AlN in the flat-layer P6_3/mmc-type hexagonal structure (planarity imposed), 16.7% of cation sites occupied by Y, lattice-matched in plane to wurtzite (0001), biaxially strained by -3%, one SQS supercell (Al$_{40}$Y$_8$N$_{48}$)
functional: r²SCAN+rVV10
remark: not checked against measurements
lattice constant a: 3.127 Å
c-axis length: 5.553 Å

wz-Al$_{0.75}$Sc$_{0.25}$N with a cation-site La concentration of 8.33%, zero stress, one Al$_{32}$Sc$_{12}$La$_4$N$_{48}$ special quasirandom structure (SQS)
functional: DFT-PBEsol
remark: not checked against measurements
lattice constant a: 3.297 Å
c-axis length: 5.075 Å

cubic TiN (Fm-3m), with an isotropic external pressure maintained at 4 GPa
functional: DFT-PBEsol
a: 4.186 Å
measured: TiN (rock salt, Fm-3m) at ambient pressure: a = 4.24 Å (300 K)

polar orthorhombic HfO$_2$ (space group 29) with cation-site Cd at 3.12% and compensating O vacancies on 1.56% of the O sublattice, zero stress, one Hf$_{31}$CdO$_{63}$ special quasirandom structure (SQS)
functional: DFT-HSE06
remark: not checked against measurements
lattice constant a: 5.247 Å
unit-cell parameter b: 5.036 Å
c-axis length: 5.080 Å

Pca2_1 Hf$_{0.5}$Zr$_{0.5}$O$_2$:Sn with 6.25% Sn on the cation sublattice and 3.12% uncompensated O vacancies on the O sublattice, zero stress, one Hf$_{15}$Zr$_{15}$Sn$_2$O$_{62}$ special quasirandom structure (SQS)
functional: DFT-HSE06
remark: not checked against measurements
lattice constant a: 5.281 Å
unit-cell parameter b: 5.033 Å
c-axis length: 5.091 Å

rock-salt MgO, (001) film clamped to the lattice of NbN, space group I4/mmm, pseudocubic axes a ≤ b
functional: r²SCAN+rVV10
remark: not checked against measurements
a: 4.405 Å
b lattice parameter: 4.405 Å
cell length c: 4.075 Å
V/Z: 19.77 Å3

sphalerite-type Al$_{0.67}$Sc$_{0.33}$N with Ti occupying 12.5% of the cation sublattice and compensating vacancies occupying 4.17% of it, zero stress, one Al$_{24}$Sc$_{16}$Ti$_6$N$_{48}$ special quasirandom structure (SQS)
functional: DFT-r2SCAN
remark: not checked against measurements
lattice constant a: 4.581 Å

rock salt AlN with Yb on 8.33% of the cation sites, stress-free, one quasi-random Al44Yb4N48 cell
functional: DFT (LDA)
remark: not checked against measurements
lattice constant a: 4.093 Å

polar orthorhombic HfO$_2$ (space group 29) with cation-site Y at 6.25% and compensating O vacancies on 1.56% of the O sublattice, (111) film, -2% biaxial strain, one Hf$_{30}$Y$_2$O$_{63}$ SQS
functional: DFT-PBEsol
remark: not checked against measurements
lattice constant a: 5.191 Å
unit-cell parameter b: 4.999 Å
c-axis length: 5.050 Å

TiO$_2$:Si (rutile, 4 Si_Ti in 8 f.u.), one quasirandom arrangement, vanishing stress tensor, sp. gr. Cm, ideal rutile crystal axes labeled so that a ≤ b
functional: r²SCAN+rVV10
remark: not checked against measurements
a: 4.394 Å
b lattice parameter: 4.394 Å
cell length c: 2.816 Å
V/Z: 27.18 Å3
max(abs(α − 90°), abs(β − 90°), abs(γ − 90°)): 0.4 degrees

indium-doped wurtzite AlN, 25% of cation sites, column-ordered along the c direction, relaxed lattice, Al$_{36}$In$_{12}$N$_{48}$ simulation cell
functional: DFT-HSE06
remark: not checked against measurements
lattice constant a: 3.209 Å
c-axis length: 5.150 Å

TiO$_2$ (rutile), (101) film strained 50% of the way to the lattice of RhO2, space group P21/c, the ideal rutile cell's axes
functional: DFT (LDA)
remark: not checked against measurements
a: 4.562 Å
b lattice parameter: 4.490 Å
cell length c: 2.925 Å
V/Z: 29.96 Å3
max(abs(α − 90°), abs(β − 90°), abs(γ − 90°)): 0.6 degrees